Calculated properties

r²SCAN+D3(BJ) run on SnPt2SSe5 [P3m1], -2.4% biaxial strain in the (0001) plane finished: calculated minimum direct band gap = 1.155 eV
PBEsol run on CdNa2O4Pb [P2/m] finished: calculated minimum direct band gap = 0.541 eV
LDA run on C10H12N2O8S2 [P-1], at 0.5 GPa finished: calculated minimum direct band gap = 3.273 eV
PBEsol0 run on BiO4Y [I4_1/amd], under biaxial strain of -2.4% in the (001) plane finished: calculated minimum direct band gap = 3.062 eV
HSE12s run on C2H6Zn [P2_1/c], at 2 GPa finished: calculated minimum direct band gap = 5.706 eV
HSE06 run on AlAsGa2In2P4 [Cm], +2.4% strain along the [100] axis, no transverse cell relaxation finished: calculated minimum direct band gap = 1.698 eV, ΔE vs. the undeformed cell = 5.988 meV per atom, uniaxial stress σ (positive in tension) = 3.431 GPa
RS-DDH+SOC run on Kr [R-3m], at 8 GPa finished: calculated minimum direct band gap = 10.82 eV [experimental value: Kr (solid, Fm-3m) at ambient pressure: band gap = 11.6 eV (single crystal)]
optB86b-vdW run on Al2O6PbZr [R32] finished: calculated minimum direct band gap = 2.819 eV
HSE06 run on AgAs2Na5S8 [Pm], +1.5% uniaxial deformation along [010] finished: calculated minimum direct band gap = 2.949 eV
HSEsol run on BrIn [Cmcm], under biaxial strain of -4.5% in the (010) plane finished: calculated minimum direct band gap = 1.285 eV [experimental value: unstrained BrIn (Cmcm): smallest direct gap = 2.33 eV (2 K, polarised reflection)]
non-SCC DFTB+LJ (tight binding) run on C18H12F4 [P-1], +1% uniaxial deformation along [010] finished: calculated minimum direct band gap = 2.156 eV
evGW@r²SCAN run on LaO9Sc3Y2 [Cm] finished: calculated minimum direct band gap = 5.938 eV
evGW0@r²SCAN run on As2Ga5Sb3 [I-4m2], +2.4% strain along the [110] axis, no transverse cell relaxation finished: calculated minimum direct band gap = 0.744 eV
HSE06 run on Br2I4Sn3 [P-3m1], at 6 GPa finished: calculated minimum direct band gap = 1.793 eV
HSE06+D3(BJ) run on Lu2S3 [Pnma] finished: calculated minimum direct band gap = 1.449 eV, median of the optical transition energies = 6.269 eV
HSE06 run on Cs2CuKRb2Sb2 [R-3m] finished: calculated minimum direct band gap = 1.452 eV
HSE06 run on MgSSeZn [R3m] finished: calculated minimum direct band gap = 2.733 eV, directional harmonic mean hole mass ⟨1/mh*⟩⁻¹ = 0.458 m_0
HSE06+D3 run on GaSSeTl [P6_3mc], +1.2% uniaxial deformation along [11-20] finished: calculated minimum direct band gap = 0.920 eV, ΔE vs. the undeformed cell = 0.771 meV per atom, uniaxial stress σ (positive in tension) = 0.823 GPa
LDA run on CsGe2KSb2 [P3m1] finished: calculated minimum direct band gap = 0.406 eV
HSE06 run on CdHg2Te3 [Cmc21] finished: calculated minimum direct band gap = 0.476 eV
HSE06 run on GeO4Ti [I-4] finished: calculated minimum direct band gap = 6.358 eV
GW (G₀W₀@PBE) run on Al2GaO6Sc [P-3m1] finished: calculated minimum direct band gap = 5.425 eV
GW (G₀W₀@HSE06) run on 2H-CuO2Y [P6_3/mmc], under biaxial strain of +2.4% in the (10-10) plane finished: calculated minimum direct band gap = 4.333 eV
PBEsol run on KSbF6 [Fm-3m] finished: calculated minimum direct band gap = 5.365 eV
optB88-vdW run on antifluorite Mg2Ge [Fm-3m] finished: calculated minimum direct band gap = 1.102 eV [experimental value: smallest direct gap = 1.64 eV (antifluorite, E0 transition at k = 0, tentative assignment, electroreflectance)]
HSE06+D3(BJ) run on C3H6N6O5 [P2_1/c] finished: calculated minimum direct band gap = 3.385 eV
B3LYP run on SrS3 [Aea2], -2.4% biaxial strain in the (001) plane finished: calculated minimum direct band gap = 2.661 eV
HSE06+D3 run on BiS2 [C2/m] finished: calculated minimum direct band gap = 1.909 eV
DD-PBE0 run on AgAuB2O4 [C2] finished: calculated minimum direct band gap = 4.236 eV
RS-DDH run on Ag2Br4KRb5 [C2/m], -1.5% uniaxial deformation along [100] finished: calculated minimum direct band gap = 3.291 eV
SCC-DFTB+LJ (tight binding) run on n-butane (C4H10), under biaxial strain of -3.6% in the (001) plane finished: calculated minimum direct band gap = 13.01 eV
evGW0@PBEsol run on F3P [Ama2], at 2 GPa finished: calculated minimum direct band gap = 10.28 eV